DFT results

Within r2SCAN+SOC, tetragonal IrRuCaSi2 [I-4m2] is found to have a computed band gap of 0.00 eV. The (111) surface of NbW [Fd-3m] (7.4 Å film) was studied in HSE06 hybrid DFT, where its computed band gap equals 0.00 eV. Within r2SCAN meta-GGA, the triclinic Cu2NiLa(001) surface [P-1] (6.0 Å thick film) is found to have a computed band gap of 0.00 eV. Within HSE06 hybrid DFT, ScRuIn [P-62m] is found to have a computed band gap of 0.00 eV. In experiments on bulk BiSrO2Cl (Cmcm), the band gap is 3.5 eV (powder). the monoclinic BiSrO2Cl(010) surface [P2_1/m] (6.3 Å thick film) was studied in TM, where its computed band gap equals 3.34 eV. orthorhombic Al2GeO5 [Cmcm] was studied in HSE06 hybrid DFT, where its computed band gap equals 6.00 eV. Within HSE06 hybrid DFT, trigonal ordered CdTe0.375Se0.5S0.125 [P3m1] is found to have a computed band gap of 1.25 eV. Within LAK, monoclinic ordered ZrSe0.5TeS0.5 [Cm] is found to have a computed band gap of 0.22 eV.